Ag2MnPbSe4 (#121)
functional: LDA
magnetic moment: 0.5 μB per atom

MgO (#225)
functional: r2SCAN+D3(BJ)
theoretical band gap: 5.8 eV
lab value: band gap = 7.8 eV (direct)

SnSi2Ge3 (#8), biaxially strained by +2% in the (001) plane, cell otherwise fixed
functional: GGA-PBEsol
lowest optical phonon at the zone centre (negative if imaginary): 66.38 cm⁻¹

BeZnGe2Sb4 (I-4)
functional: r²SCAN
theoretical smallest direct gap: 0.605 eV

Mn2N (P63/mmc), at 4 GPa
functional: r²SCAN
change in volume: -1.131 %

TiSe (#194), +0.5% [0001] uniaxial strain
functional: r²SCAN
density of states within about 0.2 eV of the Fermi level: 0.606 states/eV per atom
mean Fermi velocity: 2.418 10⁵ m/s
energy relative to the unstrained cell: 0.198 meV/atom
uniaxial stress, positive in tension: 0.940 GPa

NbS (#187)
functional: RPA@r2SCAN
formation energy: -1.1 eV per atom

Ti3Ni3InGa2 (#38)
functional: SG4
theoretical band gap: 0.0 eV

CrMn2Ga (#225), biaxially strained by +2.4% in the (001) plane, cell otherwise fixed
functional: PET-OMat-S (machine-learned potential)
remark: without LO-TO splitting
highest zone-center phonon: 251 cm⁻¹

Cu5Si (P-62m), -2% uniaxial strain along [11-20]
functional: HSE06
remark: without LO-TO splitting
highest zone-center phonon: 278 cm⁻¹

ZnInAlSeTe3 (#1)
functional: HSE06
lowest optical phonon at the zone centre (negative if imaginary): 60.31 cm⁻¹

CdTi5 (#187), at p = 10 GPa
functional: r²SCAN
lattice constant a: 2.876 Å
lattice constant c: 13.83 Å
density: 5.897 g/cm³
mean distance to the nearest neighbour: 2.778 Å
mean distance from the Cd site to its 12 nearest neighbours: 2.920 Å

Si4GeSn3 (R3m), +1% biaxial strain in the (0001) plane
functional: r²SCAN
lattice constant a: 4.185 Å
lattice constant c: 41.07 Å
density: 4.327 g/cm³
mean distance to the nearest neighbour: 2.507 Å
shortest distance from Sn to its first shell of neighbours: 2.575 Å
longest distance from Sn to its first shell of neighbours: 2.720 Å

Na2LiRhH6 (#164), biaxially strained by +1.6% in the (0001) plane, cell otherwise fixed
functional: PET-MAD-S 1.6 (machine-learned potential)
lowest optical phonon at the zone centre (negative if imaginary): -175.5 cm⁻¹

InGa4P4Sb (Cm)
functional: N12
volume: 22 Å³ per atom

W2CrSe4Te2 (#156), uniaxial strain ∥ [0001]: -3.6%, transverse dimensions constant
functional: r2SCAN+rVV10
remark: not the ground state; doubtful; without LO-TO splitting
highest zone-center phonon: 352 cm⁻¹

PtNi3 (#166)
functional: MEAM (force field)
lowest optical phonon at the zone centre (negative if imaginary): 85.18 cm⁻¹

TiW2Nb3C3 (#146)
functional: GGA-PBEsol
volume: 13 Å³ per atom

CaAl2TiO6 (R3)
functional: MACE-MPA-0 (machine-learned potential)
remark: without LO-TO splitting
highest zone-center phonon: 725 cm⁻¹

ZnInGe (#129)
functional: r²SCAN
remark: doubtful
density of states within about 0.2 eV of the Fermi level: 0.338 states/eV per atom

BaMg2As2O8 (R-3)
functional: GGA-PBEsol
elastic constant C13: 33.57 GPa
elastic constant C33: 52.55 GPa
elastic constant C44: 42.19 GPa
Poisson's ratio (Hill average): 0.213
longitudinal speed of sound in a polycrystal: 5.112 km/s
transverse speed of sound in a polycrystal: 3.088 km/s

CsZnGaF6 (#149)
functional: SevenNet-l3i5 (machine-learned potential)
volume: 18 Å³ per atom

LaCoGe3 (#107)
functional: mBEEF
theoretical band gap: 0.0 eV
lab value: band gap = 0 eV (a metal, no gap)

PtS2 (#186)
functional: rVV10
volume: 20 Å³ per atom
lab value: PtS2 (P-3m1): volume = 18.26 Å³/atom (diffraction)

ordered CdSiP0.5Sb1.5 (#5)
functional: r2SCAN+SOC
formation energy: 0.0 eV per atom

hexagonal-diamond Ge
functional: MS2
volume: 23 Å³ per atom
lab value: Ge (Fd-3m): volume = 22.64 Å³/atom (298 K, diffraction)

Zr2AgIn (Pmmm)
functional: PET-OMAD-S (machine-learned potential)
bulk modulus: 99 GPa

YCu4Zn2 (#139), biaxially strained by +2.25% in the (001) plane, cell otherwise fixed
functional: GGA-PBEsol
lowest optical phonon at the zone centre (negative if imaginary): 91.65 cm⁻¹

Ga2Y3N5 (#160)
functional: rMS-RPBEl
theoretical smallest direct gap: 1.172 eV

BaS2 (I4/mcm), +1% biaxial strain in the (001) plane
functional: PET-OMAD-S (machine-learned potential)
volume: 27 Å³ per atom
lab value: unstrained BaS2 (C2/c): volume = 29.04 Å³/atom (diffraction)

Rb2HCl (#123)
functional: LDA
shear modulus (Hill average): 9.66 GPa
Young's modulus (Hill average): 24.76 GPa
highest zone-centre vibration of the computed cell: 441.1 cm⁻¹
energy of mixing from RbCl and RbH in the Fm-3m structure: 29.88 meV/atom
Poisson's ratio (Hill average): 0.281
longitudinal speed of sound in a polycrystal: 3.333 km/s

ZnSnF6 (P312)
functional: HSE06
theoretical band gap: 6.2 eV